First-principles data

[r²SCAN] Pb6CdHgSe2Te6 (Imm2) (remark: doubtful: the gap is so narrow that the bands may be inverted): harmonic mean of the directional hole effective masses = 0.106 mₑ
[LDA] NaLiTaNbO6 (R3): harmonic mean of the directional hole effective masses = 2.491 mₑ, ΔH_mix relative to NaLiNb2O6 (R3) and NaLiTa2O6 (R3) = 1.242 meV atom⁻¹
[r²SCAN] Al5InPAs5 (Pm): harmonic mean of the directional hole effective masses = 0.282 mₑ, ΔH_mix relative to In6PAs5 (Pm) and Al6PAs5 (Pm) = 13.21 meV atom⁻¹
[rev-vdW-DF2] 2H-molybdenum(IV) telluride (P6_3/mmc): harmonic mean of the directional hole effective masses = 1.501 mₑ
[PBE+D3(BJ)] 1T-stannic sulfide: harmonic mean of the directional hole effective masses = 0.719 mₑ
[revPBE] Ge8S4Te3Se (Cm): harmonic mean of the directional hole effective masses = 0.228 mₑ
[rev-vdW-DF2] Hf2ZrTiCl16 (P1) (remark: doubtful): harmonic mean of the directional hole effective masses = 1.907 mₑ
[r²SCAN] MgHfZrO5 (Amm2) (remark: doubtful): harmonic mean of the directional hole effective masses = 1.112 mₑ
[LDA] Bi3SbTe6 (Cm), sheet, 3 layers: harmonic mean of the directional hole effective masses = 1.436 mₑ
[PBE] YNbO4 (P2/c): harmonic mean of the directional hole effective masses = 1.744 mₑ
[r²SCAN] Al8N2As4SbP (Fmm2): harmonic mean of the directional hole effective masses = 0.322 mₑ, ΔH_mix relative to Al4NAs2Sb (Pmm2) and Al4NAs2P (Pmm2) = 6.948 meV atom⁻¹
[PBE+D3(BJ)] MoSSe (P6_3mc), 2D slab, 3L (remark: doubtful: the gap is so narrow that the bands may be inverted): harmonic mean of the directional hole effective masses = 1.098 mₑ
[PBE] PdAsP (Cc): harmonic mean of the directional hole effective masses = 0.579 mₑ
[PBE+D3(BJ)] In2SeS (P-3m1), sheet, 1 layer: harmonic mean of the directional hole effective masses = 3.849 mₑ
[LDA] Ca4SiI3Br (P-43m): harmonic mean of the directional hole effective masses = 0.526 mₑ, maximum zone-centre vibrational frequency of the computational cell = 240.7 cm⁻¹
[PW91] Sn2GeSeTe2 (P2_1/m) (remark: doubtful: the gap is so narrow that the bands may be inverted): harmonic mean of the directional hole effective masses = 0.060 mₑ
[rVV10] Pb4SO3 (Pm): harmonic mean of the directional hole effective masses = 1.473 mₑ
[TPSS] In2TeSe (Pmn21): harmonic mean of the directional hole effective masses = 0.558 mₑ
[r²SCAN] Pb10S8TeSe (P-1) (remark: doubtful): harmonic mean of the directional hole effective masses = 0.164 mₑ
[PBE] CaCdC2O6 (P2_1/c) (remark: doubtful): harmonic mean of the directional hole effective masses = 3.318 mₑ
[GLLB-SC] cubic caesium lead bromide (Pm-3m): harmonic mean of the directional hole effective masses = 0.201 mₑ [experiment: CsPbBr3 (Pnma): hole mass = 0.24 m_e (single crystal, angle-resolved photoelectron spectroscopy)]
[vdW-DF-C09] Cd6Se3Te2S (Cm): harmonic mean of the directional hole effective masses = 0.187 mₑ
[LDA] MoSeTe (P-3m1), 2D slab, 2L: harmonic mean of the directional hole effective masses = 0.731 mₑ
[r²SCAN] AlGa5P2As4 (P1): harmonic mean of the directional hole effective masses = 0.187 mₑ